DFT results

With PET-OMat-S (machine-learned potential), we obtain for HfPd3 [Pm-3m] an average volume per atom of 16 Å³ per atom. In experiments on HfPd3 (P63/mmc), the volume is 15.57 Å³/atom (diffraction).
With PET-OMat-S (machine-learned potential), we obtain for Ta$_{4}$Al$_{2}$CN [P-3m1] (remark: without LO-TO splitting) a highest phonon wavenumber at q = 0 (without LO–TO splitting) of 670 cm-1.
Calculations on ZnSnBi$_{2}$ [I-42d] with r²SCAN+rVV10 yield a N(E) within ~0.2 eV of E$_{F}$ of 0.054 states/eV per atom.
Calculations on BaAu2Sn2 [P21/m] with LDA (remark: doubtful) yield a N(E) within ~0.2 eV of E$_{F}$ of 0.467 states/eV per atom.
With PBEsol, we obtain for AgCuTl$_{2}$Te$_{4}$ [I-4] a C44 of 19.81 GPa, a Poisson's ratio (Hill) of 0.351, a polycrystalline P-wave velocity of 2.977 km s⁻¹, a polycrystalline transverse sound velocity of 1.426 km s⁻¹ and a Debye temperature from elastic constants of 149.8 K.
Calculations on Pt2InF8 [C2/m] with vdW-DF-cx yield a N(E) within ~0.4 eV of E$_{F}$ of 0.255 states/eV per atom.
With r²SCAN, we obtain for Ir2Ni [P-3m1] an average volume per atom of 13 Å³ per atom.
With r²SCAN, we obtain for CaZn$_{2}$GaAl [I-4m2] a resistivity ρ at 300 K of 10 uOhm cm.
Calculations on Ta$_{4}$Mo [R-3m] (+2.25% uniaxial strain along [11-20], other dimensions held) with SevenNet-l3i5 (machine-learned potential) yield a minimum optical phonon frequency ω$_{min}$ at the Γ point (imaginary modes negative) of 86.88 cm-1.
With MS1, we obtain for TiMo$_{2}$TaSi$_{4}$ [Pmm2] an E$_{form}$ of -0.2 eV per atom.
Calculations on Pd$_{2}$Tl$_{3}$ [P-3m1] with PBEsol (remark: without LO-TO splitting) yield a highest phonon wavenumber at q = 0 (without LO–TO splitting) of 148 cm-1.
Calculations on Mg$_{2}$HgO$_{3}$ [C2/c] with r²SCAN yield an E$_{form}$ of -1.9 eV per atom.
Calculations on Cu7AgS4 [Cm] with r²SCAN+D3(BJ) yield an average volume per atom of 15 Å³ per atom.
Calculations on SrAg$_{3}$Ga [I4mm] with PBEsol yield an average volume per atom of 22 Å³ per atom.
Calculations on SrCa$_{3}$Te$_{2}$S$_{2}$ [Cmmm] with v2-sregTM yield a hole effective mass (harmonic mean over directions) of 0.416 m0.
With PBEsol, we obtain for KZnAuSe$_{2}$ [Cmme] an E$_{form}$ of -0.6 eV per atom.